## Na₃K₃Zn₂NiO₆ (P31m, #157)
DFT-PBEsol results
volume: 19.8 Å^3/atom

## In3AlP3Bi (Pm)
DFT-r2SCAN results
volume: 27.1 Å^3/atom

## VCoNiSi₃ (R3m, #160), uniaxial strain ∥ [11̄00]: +0.75%
DFT-PBEsol results
volume: 12.9 Å^3/atom

## Zr₄Ir₂Co (R3̄m, #166), ε_biax = -1% in the (0001) plane
PET-OMat-S (machine-learned potential) results
volume: 19.2 Å^3/atom

## Hf₂PtS₆ (R3̄, #148), at 2 gigapascals
r2SCAN+D3(BJ) results
volume: 20.2 Å^3/atom

## CoPdSi₄ (R3̄m, #166)
DFT (LDA) results
volume: 13.8 Å^3/atom

## SiF4 (C2/c)
rVV10 results
volume: 13.9 Å^3/atom
expt.: SiF4 (I-43m): volume = 15.83 Å³/atom (diffraction)

## B₂SbAs (P3m1, #156)
DFT-HSE06 results
volume: 15.7 Å^3/atom

## Ag₂CdSiSe₃Te (Cm, #8), at 0.5 gigapascals
DFT-PBEsol results
volume: 26.0 Å^3/atom

## Ca3Ga4Al2 (C2/m)
SOGGA11 results
volume: 24.3 Å^3/atom

## C18H12N2S2 (P-1), at 4 GPa
r2SCAN+D3(BJ) results
remark: doubtful: the cell's symmetry or starting geometry may have kept it from a lower structure
volume: 8.7 Å^3/atom

## Cs2SiF6 (Fm-3m)
DFT-PBEsol results
volume: 19.1 Å^3/atom
expt.: volume = 19.52 Å³/atom (diffraction)